Computed values

According to DFT-r2SCAN, ZrTaSn2S8 (C2/m) has a ΔEf of -1.0 eV per atom.

At the DFT-PBEsol level, La2PtAuZn4 (Amm2) shows a lowest ω_opt(Γ) (< 0 if imaginary) of 63.36 cm^-1, an electron-phonon mass enhancement parameter λ of 0.531 and an average distance an electron travels between collisions at 300 K of 4.062 nm.

At the PET-MAD-S 1.6 (machine-learned potential) level, BeMgSe2 (C2, #5) shows an average volume per atom of 21 Å3/atom.

According to DFT-PBEsol, CsBe4P3 (P4/mmm, #123) (remark: doubtful) has a static dielectric constant ε0 of 15.

According to DFT (LDA), C3S2 (Cmce) (at 1 GPa) has an average volume per atom of 17 Å3/atom.

According to r2SCAN+D3(BJ), Ba2Ca2O2SeTe (P3m1, #156) (remark: without LO-TO splitting) has a highest Γ-point phonon frequency of 551 cm^-1.

At the DFT-HSE06 level, Sr2ScNbO6 (C2/m) (+1.2% shear strain between [001] and [010]) shows a calculated direct band gap of 4.577 eV.

At the r2SCAN+D3(BJ) level, Na2PtI2Br4 (P-1, #2) shows a ΔEf of -1.1 eV per atom.

According to DFT (LDA), InB3As4 (P-4m2, #115) has an average volume per atom of 16 Å3/atom.

According to HSE06+BSE, Ba2TiSnO6 (C2/m, #12) (keeping the Ba2PbSnO6 lattice) has a n_BSE(589 nm) of 2.389.

According to DFT-r2SCAN, RbSrCaO6I (R3, #146) (under 2.5 GPa) has a calculated bandgap of 3.6 eV.

At the SOGGA level, Ag2ScSn (P4/mmm, #123) shows a density of electronic states g(E) within roughly 0.2 eV on either side of the Fermi level of 0.584 states/eV per atom, a Fermi-surface average of vF of 5.186 10⁵ m/s, a modulus of rigidity (Hill average) of 38.62 GPa, a modulus of elasticity (Hill average) of 102.3 GPa, a c11 of 134.7 GPa and a c12 of 85.93 GPa.

At the DFT-r2SCAN level, KBiF4 (I41/amd, #141) shows a D_calc of 5.532 g/cm^3, an avg. NN distance rNN of 2.435 angstrom, a lattice parameter a of 5.903 angstrom, a lattice constant c of 11.17 angstrom and an average nearest-neighbor distance at the 8-coordinate K site of 2.639 angstrom.

According to DFT-r2SCAN, BaSr3Mg2As4 (Cm) has a lowest ω_opt(Γ) (< 0 if imaginary) of 68.71 cm^-1, an average high-frequency dielectric constant of 7.611 and a directionally averaged long-wavelength refractive index of 2.759.

According to DFT-r2SCAN, Ge2N2O (Cmc21, #36) (biaxial ε∥ = +1.6%, (001) plane) has a lowest ω_opt(Γ) (< 0 if imaginary) of 144.9 cm^-1, an average high-frequency dielectric constant of 3.831 and a directionally averaged long-wavelength refractive index of 1.957. In the lab, Ge2N2O (phase not stated) shows a refractive index of 1.8 (film, GeO2 layer nitrided by long ammonia anneal).

At the DFT-r2SCAN level, Ta3CN2 (P-62m, #189) shows a D_calc of 14.70 g/cm^3, an avg. NN distance rNN of 2.235 angstrom, a lattice parameter a of 5.148 angstrom, a lattice constant c of 2.869 angstrom and an average nearest-neighbor distance at the 6-coordinate Ta site of 2.237 angstrom.

According to PET-OMAD-S (machine-learned potential), VTa4TiC6 (P-3m1, #164) has a ΔEf of -0.7 eV per atom.

At the DFT-r2SCAN level, TaNb2Cr2Mo (Cmmm) (+2.4% biaxial strain in the (010) plane, other dimensions held) shows a density of electronic states g(E) within roughly 0.2 eV on either side of the Fermi level of 0.822 states/eV per atom, a strain energy Es of 25.96 meV atom⁻¹ and an avg. in-plane stress (+ = tension) of 10.53 GPa.

According to rVV10, RuSF (P3m1) has a c12 of 64.71 GPa, a c13 of 30.52 GPa, a c33 of 48.63 GPa, a c44 of 13.16 GPa, a highest spin moment of any atom of 0.361 μ_B and a Poisson's ratio νH in the Hill approximation of 0.308.

At the DFT-HSE06 level, Fe2AlSi (P4/mmm, #123) (biaxial ε∥ = -2.4%, (100) plane) (remark: without LO-TO splitting) shows a highest Γ-point phonon frequency of 449 cm^-1.

According to DFT-PBEsol, Mg2Ge2P3N (C2, #5) (remark: doubtful) has a direction-averaged hole mass mh (harmonic mean) of 0.827 mₑ.

According to DFT-PBEsol, MgAu2GeS2Se2 (C2, #5) has an aggregate shear-wave velocity VS of 1.333 km/s and a ΘD (elastic) of 154.8 K.

At the SevenNet-l3i5 (machine-learned potential) level, Ta2MoCN2 (Ama2, #40) shows a lowest ω_opt(Γ) (< 0 if imaginary) of 76.92 cm^-1.

At the DFT (LDA) level, MnPd2In (Fm-3m) (+0.75% biaxial strain in the (001) plane) shows a density of electronic states g(E) within roughly 0.2 eV on either side of the Fermi level of 0.509 states/eV per atom, a Fermi-surface average of vF of 6.203 10⁵ m/s, a spin polarization near the Fermi level of -26.62 %, a highest spin moment of any atom of 3.662 μ_B, a strain energy Es of 0.308 meV atom⁻¹ and an avg. in-plane stress (+ = tension) of 0.276 GPa. When unstrained MnPd2In (Fm-3m) is measured, the ordered moment is 4.3 μB (powder, for Mn, neutron diffraction).

At the DFT-PBEsol level, Fr2MoAgBr6 (Fm-3m, #225) shows a direction-averaged hole mass mh (harmonic mean) of 2.056 mₑ, a modulus of rigidity (Hill average) of 11.29 GPa, a modulus of elasticity (Hill average) of 30.12 GPa, a c11 of 45.85 GPa, a c12 of 22.47 GPa and a c44 of 11.02 GPa.

At the PBEsol+U level, SrVF6 (R-3m, #166) ((11-20) plane strained biaxially by +2%, remaining dimensions unchanged) shows a highest spin moment of any atom of 0.973 μ_B.

According to DFT-r2SCAN, WTi5C3N3 (P4mm, #99) has a density of electronic states g(E) within roughly 0.4 eV on either side of the Fermi level of 0.304 states/eV per atom.

At the r2SCAN+rVV10 level, MgCdZnO3 (P-3m1, #164) shows a ΔEf of -1.9 eV per atom.

At the r2SCAN0 level, Ga4Al2PSb5 (P3m1, #156) shows a calculated direct band gap of 1.074 eV.

According to PET-OMat-S (machine-learned potential), In2AlP2As (P3m1, #156) (biaxial ε∥ = -0.5%, (0001) plane) has an average volume per atom of 25 Å3/atom.

At the DFT-PBEsol level, InGa2 (I4/mmm, #139) shows a ΔEf of 0.0 eV per atom.

According to DFT (LDA), Hg3ZnSe2STe (Cm, #8) has a calculated bandgap of 0.0 eV.